Computed values

Within HSE06, the (11-20) surface of Cs4BeP2 [R-3m] (14.9 Å film) is found to have a mean NN distance of 2.847 Å, a slab thickness between the outermost nuclei of 12.68 Å and a minimum atomic pair distance r_min of 1.991 Å. Within r2SCAN, Rh substituting for Cu in chalcopyrite CuInS2 [I-42d] (1 in 8) is found to have a total magnetic moment per cell of 2.074 Bohr magnetons and a largest on-site spin moment of 1.243 Bohr magnetons. monoclinic CuCoS₂ [P2₁/m] was studied in SevenNet-0 (machine-learned potential), where its G_Hill equals 20.68 GPa, its Hill-averaged Young's modulus equals 57.99 GPa, its highest phonon frequency at q = 0 for the cell used in the calculation equals 353.4 cm^-1, its ν (Hill average) equals 0.402, its speed of sound (longitudinal, polycrystalline) equals 5.199 km/s and its speed of sound (shear waves, polycrystal) equals 2.104 km/s. Within SCAN+rVV10, a neutral O vacancy defect (site 9 of 9) in monoclinic La₄Y₂O₉ [Cm] (supercell size: 30 atoms, reference: pure elements) (remark: doubtful: it includes the strain energy of another functional's geometry) is found to have an E_f of 6.84 eV. Within r2SCAN, a neutral Bi vacancy defect in rhombohedral Cs₅CuBi₂ [R3̄m] (32-atom supercell) is found to have a total magnetic moment per cell of 0.989 Bohr magnetons and a largest on-site spin moment of 0.061 Bohr magnetons. Within r2SCAN+rVV10, LiMnCl3 [R-3] is found to have a total magnetic moment per atom of 1.00 μ_B/atom. Within TM, cubic BaSrUNiO₆ [F4̄3m] (remark: doubtful: the cell and its end members may not have kept one structure) is found to have a formation energy referenced to the Fm3̄m phases of Ba₂UNiO₆ and Sr₂UNiO₆ of 4.066 meV atom⁻¹. The (110) surface plane of tetragonal Zr₅Se₄ [I4/m] (7.3 Å slab) was studied in PBEsol (remark: doubtful), where its N(E) within ~0.2 eV of E_F equals 0.500 states/eV per atom. The (101̄0) surface plane of rhombohedral Sc₄Rh₂NiGa [R3̄m] (6.5 Å slab) was studied in HSEsol, where its N(E) within ~0.2 eV of E_F equals 0.505 states/eV per atom. Within PBEsol, vanadium incorporated on the Ta sublattice in cubic TaCoSi [F4̄3m] (1 in every 8 substituted) is found to have a substitutional energy of 0.41 eV. Within LDA+SOC, rhombohedral BeHgS₂ [R3m] (remark: doubtful: it includes the strain energy of another functional's geometry) is found to have a ΔE_f of -0.60 eV/atom. An ultrathin sheet of monoclinic In₂Sb₂S₃Te₃ [Pm] (thickness of 2 layers) was studied in LDA (remark: doubtful), where its work function Φ equals 5.36 eV. Within PET-OMat-S (machine-learned potential), neutral antisite Al on the In sublattice (site 2 of 2) in rhombohedral In₆AlSb₇ [R3] (supercell size: 42 atoms, reference: pure elements) is found to have an E_f of 0.00 eV. Within SOGGA, orthorhombic NaLiCuAs [Ama2] is found to have a ΔE_f of -0.33 eV/atom. The (112̄0) surface plane of rhombohedral Ba₂PtCuZn₆ [R3̄m] (9.9 Å slab) was studied in r2SCAN+SOC, where its N(E) within ~0.2 eV of E_F equals 0.459 states/eV per atom. Within HSE06, Hg6Zn3Cd3Se4Te8 [C2] is found to have a theoretical band gap of 0.57 eV. Within LDA, a sheet of WMo4S4Se6 [Cm] (1 layer) is found to have a theoretical band gap of 1.56 eV. Within PBEsol, the (010) surface plane of monoclinic SrZn₂F₆ [C2/m] (4.0 Å slab) is found to have an E_surf of 0.39 J/m². Cd incorporated on the In sublattice (site 3 of 3) in monoclinic In₃AlP₂Sb₂ [Pm] (1 in every 12 substituted) was studied in PBEsol, where its N(E) within ~0.4 eV of E_F equals 0.110 states/eV per atom. Within r2SCAN, InCoTiS3 [P21/m] is found to have an a-axis length of 8.200 Å, a lattice constant b of 3.497 Å and a unit cell dimension c of 9.132 Å. monoclinic Lu2O3 [C2/m] was studied in HISS, where its theoretical lowest direct bandgap equals 6.562 eV. As measured, Lu2O3 (Ia-3) has a band gap of 5.5 eV (optical edge). Bi incorporated on the Sn sublattice (next to 2 Si and 2 Sn) in monoclinic Sn₄Ge₃Si₅ [Pm] (1 in every 8 substituted) was studied in mBEEF (remark: doubtful: it includes the strain energy of another functional's geometry), where its substitutional energy equals 0.86 eV. Within HSE06, the (101̄1) surface plane of lonsdaleite silicon (H-terminated 10.3 Å slab) is found to have an EA of 3.56 eV. An ultrathin sheet of trigonal Pt₂PdSe₆ [P3̄1m] (1 layer thick) was studied in HSE06+D3(BJ), where its VBM depth below vacuum equals 6.00 eV. Within r2SCAN, tetragonal Ti₅Mn₄Fe [P4/mmm] (remark: doubtful) is found to have an average volume per atom of 13.8 Å³/atom. Within PBEsol, the (10-10) surface of Li2BaMg2Si2 [R-3m] (6.5 Å film) is found to have a work function Φ of 3.17 eV. Within r2SCAN+rVV10, orthorhombic LaFeSi₂ [Cmcm] (remark: doubtful: it includes the strain energy of another functional's geometry) is found to have a ΔE_f of -0.56 eV/atom. trigonal RaCd₂Sb₂ [P3̄m1] was studied in HSE06, where its theoretical band gap equals 0.46 eV. Within PBEsol, Br incorporated on the Se sublattice (8-fold site) in orthorhombic Pd₃Se₂ [Cmcm] (1 in every 12 substituted) is found to have a substitutional energy of 0.46 eV. Mo substituting for V in a sheet of VSe5 (1 in 6) was studied in HSE06 (remark: doubtful: this k-mesh is coarse for a metal), where its work function Φ equals 4.36 eV. Neutral antisite Sn on the Zr sublattice (15-fold site) in monoclinic Zr₅AlSn₂ [C2/c] (32-atom supercell) was studied in HSE06, where its N(E) within ~0.4 eV of E_F equals 0.598 states/eV per atom. Within OFR2, CoPdPt2Cu10 [Pm] is found to have a theoretical band gap of 0.00 eV.